Y2ScNbO7 in Cm, under biaxial strain of -2.4% in the (010) plane
functional: PET-OMAD-S (machine-learned potential)
volume per atom: 15.3 Å3/atom

Si4GeC2Sn in Pm, under biaxial strain of +3% in the (100) plane
functional: SevenNet-0 (machine-learned potential)
elastic strain energy: 12.30 meV/atom
⟨σ_∥⟩ (tension positive): 3.906 GPa

3R-copper indium oxide, uniaxially strained by -1% along [0001]
functional: PET-OMat-S+D3(BJ) (machine-learned potential)
remark: without LO-TO splitting
highest optical phonon frequency at Γ: 658 cm-1
observed: unstrained CuInO2 (3-layer polytype, R-3m): highest zone-centre phonon = 678 cm⁻¹ (powder, Raman)

TiMoN2 in P-6m2
functional: PBEsol
volume per atom: 9.5 Å3/atom

Sb2SSeTe in R3m, under biaxial strain of -0.75% in the (0001) plane
functional: PBE+D3(BJ)
ε_zz (z normal to the (0001) plane): 0.820 %

Ba2BiTaO6 in R-3, under biaxial strain of +2% in the (0001) plane
functional: PET-MAD-S 1.6 (machine-learned potential)
volume per atom: 16.1 Å3/atom

MnGaTaO5 in C2/c
functional: r2SCAN
maximum local spin moment: 4.580 Bohr magnetons

KPrH2 in P-3m1
functional: r2SCAN
magnetic moment per atom: 0.84 Bohr magnetons per atom